Computed values

[DFT-r2SCAN] ordered Sc₀.₇₅In₀.₁₂₅Ga₀.₁₂₅N (#5): a-axis lattice constant = 10.98 angstrom, lattice parameter b = 6.380 angstrom, unit cell dimension c = 5.516 angstrom, calculated density = 5.155 g/cm3, mean nearest-neighbor separation = 2.217 angstrom, angle β between the conventional lattice vectors a and c = 109.2 degrees
[DFT-PBEsol] InAl3P4 (Amm2), -2% biaxial strain in the (100) plane: a-axis lattice constant = 3.997 angstrom, lattice parameter b = 7.722 angstrom, unit cell dimension c = 10.91 angstrom, calculated density = 3.153 g/cm3, mean nearest-neighbor separation = 2.359 angstrom, shortest P–X distance (X in the first shell) = 2.321 angstrom
[DFT-r2SCAN] CuAl2-type iron digermanide: a-axis lattice constant = 5.920 angstrom, unit cell dimension c = 4.908 angstrom, calculated density = 7.766 g/cm3, mean nearest-neighbor separation = 2.521 angstrom, shortest Fe–X distance (X in the first shell) = 2.454 angstrom, maximum first-shell Fe–neighbour separation r_max = 2.554 angstrom; vs expt.: a = 5.899, c = 4.991 Å (Fe2B type), density = 7.7 g/cm³ (tetragonal)
[DFT-PBEsol] CuNdNi₄ (#65), ε_biax = -1.5% in the (001) plane: a-axis lattice constant = 4.754 angstrom, lattice parameter b = 8.342 angstrom, unit cell dimension c = 3.995 angstrom, calculated density = 9.278 g/cm3, mean nearest-neighbor separation = 2.449 angstrom, maximum first-shell Nd–neighbour separation r_max = 3.123 angstrom
[DFT-PBEsol] U3O8 (P-31m): a-axis lattice constant = 6.401 angstrom, unit cell dimension c = 4.131 angstrom, calculated density = 9.541 g/cm3, mean nearest-neighbor separation = 2.118 angstrom, shortest O–X distance (X in the first shell) = 2.065 angstrom, maximum first-shell O–neighbour separation r_max = 2.658 angstrom; vs expt.: a = 6.815, c = 4.136 Å (diffraction); U3O8 (orthorhombic, Amm2): density = 8.39 g/cm³ (theoretical (fully dense))
[rev-vdW-DF2] tin monosulfide (#44), +2% [001] uniaxial strain: a-axis lattice constant = 4.069 angstrom, lattice parameter b = 5.806 angstrom, unit cell dimension c = 4.197 angstrom, calculated density = 5.051 g/cm3, average transverse strain = -0.599 %; vs expt.: unstrained SnS (herzenbergite, Pnma): density = 5.22 g/cm³
[DFT-r2SCAN] Co₃MoW₂ (#25), at p = 6 GPa: a-axis lattice constant = 2.655 angstrom, lattice parameter b = 3.512 angstrom, unit cell dimension c = 8.181 angstrom, calculated density = 13.94 g/cm3, mean nearest-neighbor separation = 2.527 angstrom, shortest Mo–X distance (X in the first shell) = 2.582 angstrom
[DFT-r2SCAN] P₆PdSr (#12): a-axis lattice constant = 8.303 angstrom, lattice parameter b = 8.049 angstrom, unit cell dimension c = 6.168 angstrom, calculated density = 3.641 g/cm3, mean nearest-neighbor separation = 2.353 angstrom, angle β between the conventional lattice vectors a and c = 122.8 degrees